DFT results

BaPbHf₂O₆ (Imm2, orthorhombic)
functional: DD-r2SCANH
calculated VBM–CBM gap: 5.48 eV

TiMnRhSi (F4̄3m, cubic)
functional: PET-OMat-S (machine-learned potential)
lowest Γ-point phonon frequency excluding acoustic modes (imaginary reported as negative): 262.1 cm^-1

ScPdAg₄ (F4̄3m, cubic)
functional: PBEsol
remark: without LO-TO splitting
highest phonon wavenumber at q = 0 (without LO–TO splitting): 307 cm^-1

rubidium dibromoiodide (P6₃/mmc, hexagonal)
functional: rev-vdW-DF2
remark: without LO-TO splitting
highest phonon wavenumber at q = 0 (without LO–TO splitting): 199 cm^-1

In3Te4 (R-3m), +1.5% uniaxial strain along [1-100]
functional: rVV10
density of states N(E) averaged over approximately EF ± 0.2 eV: 0.287 states/eV per atom
E_strained − E_unstrained: 1.006 meV atom⁻¹
axial stress under uniaxial loading (tensile positive): 0.663 GPa

Ba₃Hf₂O₇ (I4/mmm, tetragonal), +1.5% equibiaxial strain in (100)
functional: evGW0@r2SCAN
calculated VBM–CBM gap: 5.00 eV

HfInTe2 (R-3m)
functional: PBEsol
E_form: -0.48 eV/atom

barium hexafluorogermanate (Fm3̄m, cubic)
functional: PET-MAD-S 1.6 (machine-learned potential)
volume: 21.3 Å³/atom
experimental value: BaGeF6 (R-3m): volume = 13.63 Å³/atom (diffraction)